Computed values

r2SCAN predicts that AlVO4 (aluminum orthovanadate) (Fd-3m) has a ΔE_f of -2.70 eV/atom.
GFN1-xTB (tight binding) gives Ru (ruthenium metal) (R-3m) a lowest ω_opt(Γ) (< 0 if imaginary) of 105.2 cm⁻¹.
r2SCAN predicts that CaAg4P2 (calcium silver phosphide) (Cmmm) has a volume per atom of 18.4 A^3/atom.
r2SCAN+SOC gives LaAlTe2 (lanthanum aluminum telluride) (Pm) a calculated minimum direct band gap of 0.708 eV.
WC gives antiperovskite tetracobalt nitride (-2% uniaxial strain along [111]) a N(E) within ~0.2 eV of E_F of 1.351 states/eV per atom, a spin polarization near E_F of -79.07 % and a max. atomic spin moment m_s of 1.909 μB. In experiments on Co4N (Pm-3m), the ordered moment is 1.48 μB (film, for Co, 300 K, XMCD).
r2SCAN+rVV10 predicts that FeCuZn6 intermetallic (P4/mmm) (remark: not the ground state) has a net magnetic moment μ of 0.28 Bohr magnetons per atom.
WC gives AgPt (P4/nmm) a volume per atom of 15.8 A^3/atom.
HSE06 predicts that VO (vanadium monoxide) (P4/nmm) has a lowest ω_opt(Γ) (< 0 if imaginary) of 28.68 cm⁻¹.